| Crystal | Space group | System | Functional | Remark | Result | experiment |
|---|---|---|---|---|---|---|
| Ge4SSe2Te | Pm | -1% biaxial strain in the (001) plane | DFT-PBEsol | - | CBM effective mass 0.26 m0 | - |
| Ga6SeS5 | Cm | +2% biaxial strain in the (100) plane | PBE+D3(BJ) | - | largest Ga–ligand distance in the first coordination shell 2.470 Å; (100) out-of-plane strain -1.572 % | - |
| wurtzite InN | P63mc | +1.2% biaxial strain in the (0001) plane | DFT-PBEsol | without LO-TO splitting | top zone-centre optical mode 539 cm-1 | InN (F-43m): highest zone-centre phonon = 457 cm⁻¹ (film, Raman scattering) |
| SrPbTiSnO6 | Pmmm | - | DFT-r2SCAN | - | computed Eg 3.1 eV | - |
| InAl3N4 | P3m1 | at 4 GPa | DFT-PBEsol | - | static dielectric constant 10 | - |
| tungsten monocarbide (WC) | P63mc | - | PET-MAD-S 1.6 (machine-learned potential) | - | atomic volume 13 A^3/atom | WC (P-6m2): volume = 10.32 Å³/atom (diffraction) |
| ZnSnS2 | P4mm | - | rev-vdW-DF2 | - | mass density 4.592 g/cc; average distance from each atom to its closest neighbor 2.510 Å; a-axis length 4.822 Å; Zn-site bond length averaged over the 4 nearest neighbours 2.415 Å | - |
| RuNbN2 | R-3m | - | MACE-MPA-0 (machine-learned potential) | - | lowest zone-center optical phonon frequency (negative if imaginary) -216.2 cm-1 | - |
| AlBPSb | R3m | - | DFT-PBE | - | atomic volume 20 A^3/atom | - |
| CaMnBi2 | I-4m2 | +3% uniaxial strain along [100] | DFT-PBEsol | doubtful | DOS within ~0.2 eV of EF 0.271 states/eV per atom | - |
| LiYCu4 | F-43m | -2.25% uniaxial strain along [110] | DFT-PBEsol | - | atomic volume 15 A^3/atom | - |
| YAuS3 | C2/c | - | PET-MAD-S 1.6+D3(BJ) (machine-learned potential) | - | heat of formation -1.2 eV/atom | - |